DFT results

[r2SCAN meta-GGA] Y2SnTe [R-3m]: lowest plasma frequency of any direction = 2.00 eV, highest plasma frequency of any direction = 2.19 eV, root-mean-square Fermi velocity = 5.97 10⁵ m/s, resistivity times mean free path = 66.5 10⁻¹⁶ Ω m², resistivity times mean free path, along the best axis = 64.0 10⁻¹⁶ Ω m², resistivity times mean free path, along the worst axis = 72.1 10⁻¹⁶ Ω m²
[r²SCAN+rVV10] 3R-molybdenum disulphide: volume = 18 Å³/atom; vs expt.: volume = 17.68 Å³/atom (diffraction)
[a symmetry test for piezoelectricity] ZrO2 [P42/nmc]: size of the longitudinal piezoelectric coefficient d along c = 0.0 pC/N, largest coupling of a longitudinal thickness vibration = 0.0 %, largest longitudinal piezoelectric strain coefficient = 0.0 pC/N, largest longitudinal piezoelectric stress coefficient = 0.00 C/m², largest transverse coefficient e31,f of a clamped film = 0.00 C/m², largest longitudinal piezoelectric voltage coefficient = 0 mV m/N
[r2SCAN meta-GGA] MgCo3SiB [P-62m]: volume = 10 Å³/atom
[r²SCAN+rVV10] Ba6HfTi5O18 [Amm2]: density = 6.42 g/cm³, energy above competing phases = 4 meV/atom, cohesive energy = 6.72 eV/atom
[r2SCAN meta-GGA] CsAgCl3 [I4/mmm]: least plasma energy over polarisations = 1.69 eV, share of sunlight that a flat surface absorbs = 60 %, plasmonic quality −ε1/ε2 at 633 nm = 0.42, reflectance at 633 nm = 30 %, transmittance of daylight through a film 10 nm thick = 87 %
[r2SCAN meta-GGA] ErCuSi [P6_3/mmc]: formation energy = -0.7 eV/atom
[r2SCAN meta-GGA] Zn2Ga2Te5 [Imm2]: formation energy = -0.5 eV/atom
[r2SCAN meta-GGA] CeOsPN [P4/nmm]: formation energy = -1.2 eV/atom
[a learned potential, on a structure that the potential relaxed and DFT didn't] BaCa3TiN4 [I41/a]: volume by a learned potential, on a structure that it relaxed and DFT didn't = 17.52 Å³ per atom, formation energy by a learned potential, on a structure that it relaxed and DFT didn't = -1.151 eV per atom, energy above rivals by a learned potential, on a structure that it relaxed and DFT didn't = -4 meV per atom
[r²SCAN, for the best-conducting or the mean polarisation] SrAu2 [Imma] (remark: above a zero of ε1 at 1.64 eV that is too damped to count): energy of the lowest plasmon for the best-conducting or the mean polarisation = 7.24 eV
[PBEsol, quasi-harmonic to first order] ZnAl2S4 (zinc thioaluminate) [I-42m]: mean linear thermal expansion at 300 K by PBEsol = 6.8 10⁻⁶/K, mean linear thermal expansion from 300 to 1000 K by PBEsol = 7.8 10⁻⁶/K, mean Grüneisen parameter at 300 K by PBEsol = 0.57
[optB86b-vdW] (HF)4(NF3) [P1]: volume = 12 Å³/atom
[r2SCAN meta-GGA] Nb4VTe4 [I4/m]: formation energy = -0.5 eV/atom
[r²SCAN+D4] GaAlBr4 [Pnna]: formation energy = -1.0 eV/atom
[r2SCAN meta-GGA] SrSiS2 [P21/m]: net magnetic moment = 0.0 μB/atom
[r²SCAN+rVV10] KMnP [P4/nmm]: largest atomic moment = 3.88 μB, magnetisation = 0.00 T, lead of parallel spins over the best other order = -472 meV per magnetic atom; vs expt.: ordered moment = 3.96 μB (powder, for Mn, 12 K, neutron diffraction)
[r²SCAN+rVV10 with independent particles and HSE06's gap, at long wavelengths] CsNbS2 [P6_3/mmc]: long-wave birefringence by independent particles = 0.819, long-wave refractive index by independent particles = 3.37
[r²SCAN+rVV10] InMo3Se3 [P63/m]: formation energy = -0.5 eV/atom
[r2SCAN meta-GGA] Ti2SiSb [P63/mmc]: density = 5.41 g/cm³, cohesive energy = 4.70 eV/atom, states at Fermi level = 0.785 per eV per atom
[r2SCAN meta-GGA] Ba3Co(CN)3 [R-3c]: net magnetic moment = 0.0 μB/atom
[r2SCAN meta-GGA] CsRaF3 [R3c]: net magnetic moment = 0.0 μB/atom
[r²SCAN, from the Fermi surface] Sr3Au2Te2 [R-3m]: mean plasma frequency = 2.51 eV
[HSE06 hybrid DFT] O3-NaScO2: net magnetic moment = 0.0 μB/atom